Task: estimate the r²SCAN+rVV10 result for NbNF2 (space group Pnma, No. 62).
Answer: ΔHf -2.40 eV per atom

Q: What does r²SCAN+rVV10 give for Sr2HfS4 (space group Pbam, No. 55)?
A: The ΔHf is -2.20 eV per atom.

Q: What does r²SCAN give for MgMn3Ni4 (space group P4/mmm, No. 123)?
A: The ΔHf is -0.25 eV per atom.

Q: What does r²SCAN give for Cu3Si3B2 (space group P1, No. 1) (nonmagnetic calculation)?
A: The ΔHf is 0.06 eV per atom.

Task: estimate the r²SCAN result for Be2InSi2N5 (space group P21, No. 4).
Answer: ΔHf -1.06 eV per atom

Task: estimate the r²SCAN+rVV10 result for Al2RhSe5 (space group Pbam, No. 55).
Answer: ΔHf -0.72 eV per atom

Task: estimate the r²SCAN result for BeWN2 (space group Pnnm, No. 58).
Answer: ΔHf -0.90 eV per atom

Q: What does r²SCAN give for Pt2CuGe (space group I4/mmm)?
A: The ΔHf is -0.26 eV per atom.

Measurements on Li2BeCl4 (phase not stated) find a formation enthalpy of -1320 kJ/mol (298 K).
Task: estimate the r²SCAN0 result for Li2BeCl4 (space group P-42c, No. 112).
Answer: ΔHf -1.89 eV per atom

Task: estimate the r²SCAN+rVV10 result for CuCoIn2Se5 (space group Pc).
Answer: ΔHf -0.47 eV per atom

Q: What does r²SCAN give for Ni4Si3 (space group Cmcm)?
A: The ΔHf is -0.42 eV per atom.

Task: estimate the r²SCAN result for SrTa3O4 (space group C2/m).
Answer: ΔHf -2.49 eV per atom

Task: estimate the r²SCAN+rVV10 result for Mg3AgSb3 (space group P-6m2, No. 187).
Answer: ΔHf -0.14 eV per atom

Task: estimate the r²SCAN+rVV10 result for CuSbTe2 (space group R-3m, No. 166).
Answer: ΔHf -0.01 eV per atom

Task: estimate the r²SCAN+U result for Mg3Ti3O8 (space group C2/m, No. 12).
Answer: ΔHf -3.01 eV per atom

Q: What does r²SCAN+rVV10 give for In2WO6 (space group P321, No. 150)?
A: The ΔHf is -2.10 eV per atom.

Q: What does r²SCAN+rVV10 give for Y2Mg3As2P2 (space group Pm, No. 6)?
A: The ΔHf is -1.19 eV per atom.

Measurements on InTe (I4/mcm) find a formation enthalpy of -71.2 kJ/mol, or -0.369 eV/atom (298.15 K, direct synthesis in a calorimetric bomb).
Q: What does r²SCAN+rVV10 give for InTe-I?
A: The ΔHf is -0.37 eV per atom.

Q: What does optB86b-vdW give for AgSbF8 (space group P-1, No. 2)?
A: The ΔHf is -1.77 eV per atom.

Q: What does r²SCAN give for LiHgPb2 (space group P4/mmm, No. 123)?
A: The ΔHf is -0.14 eV per atom.

Task: estimate the r²SCAN result for Ba2La2NbAs5 (space group P21/m).
Answer: ΔHf -1.37 eV per atom

Q: What does r²SCAN+rVV10 give for BeP2 (space group I41/amd, No. 141)?
A: The ΔHf is -0.34 eV per atom.

Q: What does r²SCAN+rVV10 give for Ba4Ag2PbBi2Po2Te4 (space group R-3m, No. 166)?
A: The ΔHf is -1.10 eV per atom.

Task: estimate the r²SCAN+U+rVV10 result for Fe7Te2I10 (space group C2/m, No. 12).
Answer: ΔHf -0.25 eV per atom

Task: estimate the r²SCAN+rVV10 result for Pd2O(SO4) (space group Cmce, No. 64).
Answer: ΔHf -0.90 eV per atom

Q: What does r²SCAN give for Er2Al3N5 (space group P2/m, No. 10)?
A: The ΔHf is -1.55 eV per atom.

Q: What does r²SCAN give for Si2BAs (space group P-42c, No. 112)?
A: The ΔHf is -0.09 eV per atom.

Q: What does r²SCAN give for Al3C2N (space group P2/m, No. 10)?
A: The ΔHf is -0.57 eV per atom.

Q: What does r²SCAN give for Mn2Al9 (space group Cmcm, No. 63)?
A: The ΔHf is -0.15 eV per atom.

Q: What does r²SCAN give for CuNiF8 (space group C2/m, No. 12)?
A: The ΔHf is -1.36 eV per atom.

Q: What does r²SCAN give for BaSrYTaO6 (space group R3, No. 146)?
A: The ΔHf is -3.46 eV per atom.

Task: estimate the r²SCAN+U result for langbeinite-type Cs2Ni2Mo3O12.
Answer: ΔHf -1.93 eV per atom